Computed values

Lu2Zr3O9 (P1) was studied in DFT (r2SCAN) (remark: without LO-TO splitting), where its highest Γ-point phonon frequency equals 693 cm^-1.
Within r2SCAN+U, Zn$_2$Fe$_3$MoO$_8$ (zinc iron molybdenum oxide) (#166) is found to have a calculated smallest direct gap of 1.18 eV.
K$_2$SrCdSb$_2$ (potassium strontium cadmium antimonide) (#26) was studied in DFT (r2SCAN), where its calculated electronic band gap equals 0.72 eV.
Within r2SCAN+rVV10, CrWI$_6$ (chromium tungsten iodide) (#146) is found to have a minimum directional electron effective mass of 2.23 mₑ, a m*$_e$ along the heaviest axis of 3.32 mₑ, an electron DOS mass of 5.42 mₑ, a CB to CB+1 separation ΔE at the CBM k-point of 0.21 eV, a minimum CB to CB+1 separation ΔE$_{min}$ around the CBM of 0.02 eV and a lowest hole effective mass in any crystal direction of 1.97 mₑ.
Within r2SCAN+rVV10, Cr$_2$S$_2$BrCl (#156) is found to have a formation energy from the elements of -1.15 eV atom⁻¹.
yttrium dodecaboride (#225) was studied in DFT (r2SCAN), where its calculated electronic band gap equals 0.00 eV. Measurements on YB12 (Fm-3m) find a band gap of 0 eV (a metal, no gap).
Within DFT (r2SCAN), EuAuP (europium gold phosphide) (#194) is found to have a magnetization M of 2.34 μB per atom.
Within r2SCAN+U with independent particles and HSE06's gap, nickel orthotellurate (#148) (gap: HSE06, wavelength: 589, thickness: 500) is found to have a variation of the optical absorption onset with polarisation of 0.05 eV, an absorption coefficient at 589 nm of 0.00 per μm, a theoretical maximum solar cell efficiency for a film 500 nm thick of 0.1 %, an independent-particle electronic dielectric constant of 4.07 and an Abbe coefficient of 28.6.
Within DFT-PBE, the Li-Al compound Li$_7$Al (#229) is found to have an average volume per atom of 17.9 Å^3/atom.
Within DFT-PBE, CoBrCl (#25) is found to have a formation energy from the elements of -0.49 eV atom⁻¹.
NiAs-type ZrTe (P63/mmc) was studied in DFT-PBE, where its average volume per atom equals 24.1 Å^3/atom. As measured, it has a volume of 22.49 Å³/atom (diffraction).
strontium selenogallate (#66) was studied in DFT-PBE, where its calculated electronic band gap equals 1.80 eV.
VTcF$_7$ (vanadium technetium fluoride) (#83) was studied in r2SCAN+U, where its density ρ equals 2.96 g/cc.
SrGa$_2$Te$_4$ (strontium gallium telluride) (#66) was studied in r2SCAN+rVV10, where its average volume per atom equals 32.8 Å^3/atom. As measured, it has a volume of 32.54 Å³/atom (diffraction).
ilmenite-type magnesium metagermanate (#148) was studied in PBE0, where its magnetization M equals 0.00 μB per atom.
Th3GeO4 (R-3m) was studied in DFT (r2SCAN), where its density ρ equals 9.65 g/cc and its energy of cohesion equals 7.41 eV atom⁻¹.
rubidium zirconate (#63) was studied in r2SCAN+rVV10, where its density ρ equals 4.47 g/cc, its decomposition energy ΔE$_d$ (compound minus competing phases) equals -45 meV atom⁻¹ and its energy of cohesion equals 5.41 eV atom⁻¹.
Within r2SCAN+rVV10, Ba5SiO4Cl6 (C2/c) is found to have a magnetization M of 0.00 μB per atom.
vacancy-ordered double perovskite cesium platinum iodide (start: r²SCAN) was studied in GW (G0W0@r2SCAN), where its calculated electronic band gap equals 1.85 eV. Measurements on it find a band gap of 1.3 eV (powder, experimental gap).
Within r2SCAN+D4, Zr$_2$NbI$_6$ (zirconium niobium iodide) (#2) is found to have an average volume per atom of 34.4 Å^3/atom.
GaAl$_3$N$_4$ (gallium aluminum nitride) (#31) was studied in r2SCAN, from the elastic constants, where its v$_L$ (polycrystal) equals 9.68 km s⁻¹, its S-wave velocity V$_S$ of the polycrystalline aggregate equals 5.63 km s⁻¹ and its Debye characteristic temperature from elastic data equals 844 K.
δ-GaSe (P63mc) was studied in r2SCAN+D3, where its magnetization M equals 0.00 μB per atom.
Within r2SCAN+rVV10, BaGeF6 (R-3m) is found to have a formation energy from the elements of -3.42 eV atom⁻¹.
Ti$_8$Ge (titanium germanide) (#189) was studied in DFT (r2SCAN), where its maximum on-site magnetic moment equals 0.15 Bohr magnetons, its μ_0M_s equals 0.02 T, its Fermi-level spin polarization magnitude equals 15 % and its energy of the lowest non-ferromagnetic order relative to the ferromagnetic state equals 0.0 meV per magnetic atom.